DFT results

| crystal | space group | expt. | functional | result |
|---|---|---|---|---|
| B2 AlNi | - | bulk modulus = 158 GPa | vdW-DF-cx | bulk elastic modulus 170 GPa |
| C15 Rh$_2$Lu | Fd$\bar{3}$m | - | PET-OMATPES (a learned potential that was trained on r2SCAN), at its own relaxed structure and not DFT's | enthalpy of formation -0.82 eV per atom |
| α-Ca | - | shear modulus = 7.9 GPa, Young's modulus = 19.61 GPa (298 K), Poisson's ratio = 0.31 (348 K), C11 = 22.8 GPa (single crystal), C12 = 18.22 GPa (inelastic neutron scattering) | r2SCAN meta-GGA | shear modulus of a randomly oriented polycrystal 9.09 GPa; isotropic modulus of elasticity E 23.3 GPa; Poisson coefficient ν in the isotropic approximation 0.282; elastic stiffness c11 22.6 GPa; elastic stiffness c12 15.4 GPa; elastic stiffness c13 15.4 GPa |
| DyFeO3 | Pnma | formation enthalpy = -2.858 eV/atom (compiled experimental thermochemistry) | DFT (PBEsol) | enthalpy of formation -2.50 eV per atom |